| Crystal | Symmetry | System | Method | Remark | Result | expt. |
|---|---|---|---|---|---|---|
| Pt$_{2}$CoIn | P4/mmm | - | WC | - | density of states within about 0.2 eV of the Fermi level 1.187 states/eV per atom; mean Fermi velocity 2.111 10⁵ m/s; spin polarisation near the Fermi level -79.66 %; largest spin moment on one atom 1.699 μB | - |
| BaSrSn | F-43m | - | r2SCAN | - | hole mass (harmonic mean over directions) 0.596 m_e | - |
| CaPtAsN | P4/nmm | - | PET-OMat-S (machine-learned potential) | - | lowest optical phonon at the zone centre (negative if imaginary) -40.35 cm⁻¹ | - |
| RbLiZnO2 | C2/m | - | AK13 | - | hole mass (harmonic mean over directions) 2.224 m_e | - |
| CaMgAgGa | F$\bar{4}$3m | - | LDA | - | volume 19.7 Å³ per atom | - |
| BeO | P42/mnm | - | LDA | - | volume 7.0 Å³ per atom | volume = 6.97 Å³/atom (diffraction) |
| BaRu$_{2}$O$_{6}$ | P$\bar{3}$1m | - | BLYP | - | density of states within about 0.2 eV of the Fermi level 0.589 states/eV per atom | - |
| Al2Se5 | I4/m | - | r2SCAN | doubtful | hole mass (harmonic mean over directions) 0.843 m_e | - |
| CoCuTi$_{2}$ | Imm2 | - | HSE06 | - | theoretical band gap 0.00 eV | - |
| RuNi$_{3}$ | I4/mmm | - | r2SCAN | - | density 10.27 g/cm³; mean distance to the nearest neighbour 2.509 Å; lattice constant a 3.548 Å; lattice constant c 7.120 Å; mean distance from the Ru site to its 12 nearest neighbours 2.512 Å | - |
| NiAlGe | F-43m | at 16 GPa | r2SCAN | without LO-TO splitting | highest zone-center phonon frequency 349 cm⁻¹ | - |
| Na$_{2}$HgSe$_{2}$ | I4/mmm | +1.6% biaxial strain in (001), no Poisson relaxation | MN15 | - | theoretical smallest direct gap 3.645 eV | - |
| CuGaSnSe4 | I-4 | on the lattice of CuAlSnSe4 | DD-RSH-CAM | - | theoretical smallest direct gap 1.655 eV | - |
| TaNi$_{2}$Si$_{2}$ | I4/mmm | - | HSE06 | - | bulk modulus 220 GPa | - |
| MnCo$_{2}$Ga$_{3}$ | P4/mmm | -3.6% biaxial strain in (110), no Poisson relaxation | PBEsol | - | lowest optical phonon at the zone centre (negative if imaginary) 125.0 cm⁻¹ | - |
| Ru4Cu3NiP4 | P-43m | - | HSE06 | doubtful | density of states within about 0.4 eV of the Fermi level 0.302 states/eV per atom | - |